First-principles data

When rhombohedral Ga13C2 (space group R-3m) is calculated with r²SCAN, the E_form is 0.15 eV atom⁻¹. We ran WC on tetragonal PaAsSe (space group P4/nmm) (remark: doubtful) and found that its spin polarization near EF is 17.74 %. We ran r²SCAN on LaPtAu2 (space group C2/c) and found that its cell length a is 5.343 Å, its unit cell dimension b is 13.76 Å, its c is 5.350 Å, its density ρ is 13.96 g/cm3, its average nearest-neighbor distance is 2.821 Å and its cell angle beta (conventional cell) is 118.3 °. We ran MACE-MPA-0 (machine-learned potential) on orthorhombic LaMnCuP2 (space group F222) (remark: without LO-TO splitting) and found that its highest phonon wavenumber at q = 0 (without LO–TO splitting) is 293 cm⁻¹. We ran DFT-LDA on hexagonal NaAuTe (space group P6_3/mmc) and found that its second-order elastic constant C44 is 9.05 GPa, its Voigt-Reuss-Hill Poisson ratio ν_VRH is 0.339, its speed of sound (longitudinal, polycrystalline) is 2.857 km/s, its polycrystalline transverse sound velocity is 1.409 km/s and its θD from elastic constants is 162.4 K. When orthorhombic Ti2Pt3Ni3 (space group Pmmm) is calculated with r²SCAN, the E_form is -0.75 eV atom⁻¹. When Au2Cu3 (space group R-3m) is calculated with RPA@r2SCAN, the E_form is 0.02 eV atom⁻¹. When tetragonal RuPtNi3Al5 (space group P4mm) is calculated with DFT-LDA, the average DOS within approximately ±0.2 eV of the Fermi level is 0.403 states/eV per atom. When trigonal LaMnSbO6 (space group P312) (+1% biaxial strain in the (0001) plane) is calculated with PBEsol+U, the highest spin magnetic moment among all atomic sites is 3.057 μB. When trigonal NaPbLaBr6 (space group P3) is calculated with r²SCAN, the V/N is 29.2 Å3/atom. When α-GeSe (space group Pnma) (+1.5% uniaxial strain along [010]) is calculated with QSGW, the calculated bandgap is 1.46 eV. In the lab, unstrained GeSe (orthorhombic, Pnma) shows a band gap of 1.16 eV. We ran MS2 on a sheet of TaTiS2Se2 (remark: doubtful) and found that its E_vac − EF is 5.81 eV. We ran B3LYP on CH7N7O4 (space group Pc) (+0.75% biaxial strain in the (001) plane) and found that its calculated min. direct gap is 4.218 eV. We ran r2SCAN+rVV10 on rhombohedral Ge3S5Se (space group R3) and found that its directional harmonic mean hole mass ⟨1/mh*⟩⁻¹ is 0.480 m_e. We ran HSE on rhombohedral GeTeF6 (space group R-3) and found that its calculated bandgap is 2.23 eV. When Ti5Si3Ge2 (space group Cm) (on the lattice of Sn5Si3Ge2) is calculated with r²SCAN, the average DOS within approximately ±0.2 eV of the Fermi level is 1.018 states/eV per atom. When MgZn2O3 (space group P3m1) is calculated with HSE06@PBE, the calculated bandgap is 3.06 eV. Experiment gives MgZn2O3 (alloy, P63mc) a band gap of 3.99 eV (film, optical transmission). When rhombohedral Cd2HgZnS4 (space group R3m) is calculated with HSE, the E_form is -0.64 eV atom⁻¹. We ran HSE on trigonal TiMoNbO6 (space group P-31c) (remark: not the ground state) and found that its highest spin magnetic moment among all atomic sites is 2.476 μB. When hexagonal Co2Au2GaSb (space group P-6m2) is calculated with GGA-PBEsol, the average DOS within approximately ±0.2 eV of the Fermi level is 0.780 states/eV per atom. We ran r2SCAN+D3(BJ) on monoclinic C4O6 (space group P2_1/c) and found that its me* is 0.75 m_e. We ran optB88-vdW on orthorhombic Au6InSn (space group Cmmm) (remark: doubtful: it includes the strain energy of another functional's geometry) and found that its E_form is -0.07 eV atom⁻¹. We ran vdW-DF3-opt2 on tetragonal ZrS (space group P4/nmm) and found that its V/N is 17.7 Å3/atom. As measured, it has a volume of 19.88 Å³/atom (diffraction). When orthorhombic HfCoGa2 (space group Cmcm) (-1% biaxial strain in the (100) plane) is calculated with GGA-PBEsol, the V/N is 14.5 Å3/atom. In the lab, unstrained HfCoGa2 (I4mm) shows a volume of 15.17 Å³/atom (diffraction). When Nb9AsO25 (space group P4/n) (-1.5% uniaxial strain along [110]) is calculated with GGA-PBEsol, the calculated bandgap is 2.25 eV. We ran GGA-PBEsol on orthorhombic Sc2Te3 (space group Fddd) (+1.5% biaxial strain in the (100) plane) and found that its V/N is 29.1 Å3/atom. Measurements on unstrained Sc2Te3 (Fddd) find a volume of 29.41 Å³/atom (298 K, diffraction). When monoclinic W2S3Se (space group Cm) (+2.4% biaxial strain in the (100) plane) is calculated with r2SCAN+D3(BJ), the cell length a is 12.58 Å, the unit cell dimension b is 3.280 Å, the c is 5.676 Å, the density ρ is 7.787 g/cm3, the average nearest-neighbor distance is 2.440 Å and the min. W–1NN distance is 2.414 Å. We ran PET-OMat-S (machine-learned potential) on trigonal MoGe3S4Se4 (space group P3m1) (remark: doubtful: it includes the strain energy of another functional's geometry) and found that its E_form is -0.20 eV atom⁻¹. When delafossite AgGaO2 (space group R-3m) (+1.6% uniaxial strain along [0001]) is calculated with GGA-PBEsol, the strain energy per atom is 3.466 meV/atom and the axial stress under uniaxial loading (tensile positive) is 6.147 GPa. We ran r²SCAN on orthorhombic MoNi3 (space group Pmmn) and found that its V/N is 11.5 Å3/atom. In the lab, it shows a volume of 11.90 Å³/atom (diffraction). When tetragonal MgCo2AsP (space group I4mm) is calculated with HSE, the E_form is -0.24 eV atom⁻¹. When tetragonal Al3Sc2In2N7 (space group I4/mmm) (+1.5% biaxial strain in the (001) plane) is calculated with r²SCAN, the V/N is 10.8 Å3/atom.